DFT results

- Au3Ni4 (C2/m, No. 12), ferromagnetic (010) planes stacked antiferromagnetically: PBEsol calculated energy gap 0.0 eV
- WTi3S7Te (Pm, No. 6): HSE06 calculated energy gap 0.0 eV
- rhombohedral LaGaO3 (R-3c), +3.6% shear strain between [0001] and [1-100]: r2SCANh calculated energy gap 5.2 eV; vs measured: unstrained LaGaO3 (orthorhombic perovskite, Pnma): band gap = 4.4 eV
- FeCo2Ni2 (R3m, No. 160), +1.5% equibiaxial strain in (0001), other strain components zero: HSEsol calculated energy gap 0.0 eV
- Pb3MgSe4 (R-3m, No. 166), ε_[1-100] = +1.5%, uniaxial: r2SCAN calculated energy gap 0.7 eV
- CaBi2TiO6 (R3, No. 146): TPSSh calculated energy gap 3.9 eV
- Mg3SnSe2Te2 (R3m), +2.4% biaxial strain in the (11-20) plane: TASK calculated energy gap 1.6 eV
- Ta5Sb (P-62m, No. 189): HSE06 calculated energy gap 0.0 eV
- Ti5Si (P-62m, No. 189), at 5 GPa: PBEsol calculated energy gap 0.0 eV
- La4CoAg2 (C2/m, No. 12), at 4 GPa: vdW-DF3-opt2 calculated energy gap 0.0 eV
- fluorite-type americium dioxide, biaxially strained by +2.25% in the (001) plane: HSE06 (remark: doubtful) calculated energy gap 0.6 eV
- Sr3MoO6 (C2/m, No. 12): GW (G0W0 from r2SCAN) calculated energy gap 3.9 eV
- Ta2VSnSe8 (P3m1, No. 156): TM calculated energy gap 0.0 eV
- ordered TiCl1.5Br1.5 (Amm2, No. 38): r2SCAN+D3(BJ) calculated energy gap 0.4 eV
- MgHgSi2As4 (Aem2, No. 39): N12-SX calculated energy gap 0.8 eV
- C6H8O4 (P1, No. 1), at 1 GPa: LDA calculated energy gap 3.0 eV
- Zr3Co3Zn2Hg (Amm2), -1.5% biaxial strain in the (001) plane: HSE06 calculated energy gap 0.0 eV
- ordered HfS1.5Te0.5 (C2/m, No. 12), ε_[010] = -1%, uniaxial: HSE06+D3(BJ) calculated energy gap 0.3 eV
- AuGaP2Se6 (P-31c): r2SCAN+rVV10 calculated energy gap 0.4 eV
- HCl3 (P21/m): rev-vdW-DF2 calculated energy gap 2.0 eV
- Sr2Fe4GeP3 (Amm2, No. 38), under +1.5% shear between [100] and [010]: r2SCAN calculated energy gap 0.0 eV
- Rb2MnI6 (Fm-3m), on the lattice of K2MnI6: optB86b-vdW calculated energy gap 0.0 eV
- Tl2Ti2O7 (C2/m): PBEsol+DMFT calculated energy gap 3.4 eV
- TaW3Se6Te2 (P-6m2, No. 187): HSE06+D3(BJ) calculated energy gap 0.0 eV
- nickel ditelluride (NiTe2) (Cmcm, No. 63): HSE06 calculated energy gap 0.0 eV; vs measured: NiTe2 (P-3m1): band gap = 0 eV (a metal, no gap)
- Ti2Nb2WRu3 (P4mm, No. 99), ordered, space group P4mm, 17% unlike pairs: r2SCAN+rVV10 calculated energy gap 0.0 eV
- BaAuCu2 (R-3m, No. 166): HSE06 calculated energy gap 0.0 eV
- C6H8N2O3 (C2/c, No. 15), at 3 GPa: HSE06+D3(BJ) calculated energy gap 4.4 eV
- Y5Ti3N8 (R-3m, No. 166), ε_[1-100] = -1.6%, uniaxial: HISS calculated energy gap 0.0 eV
- LaNiRhSn2 (P4/nmm, No. 129), biaxially strained by -3% in the (001) plane: MS1 calculated energy gap 0.0 eV
- MgAg2SnSe4 (I-42m), +1.5% biaxial strain in the (110) plane, other dimensions held: HSE06 calculated energy gap 1.0 eV
- Sc2TaC2 (C2/c), -3% biaxial strain in the (001) plane, other dimensions held: HSE06 calculated energy gap 0.0 eV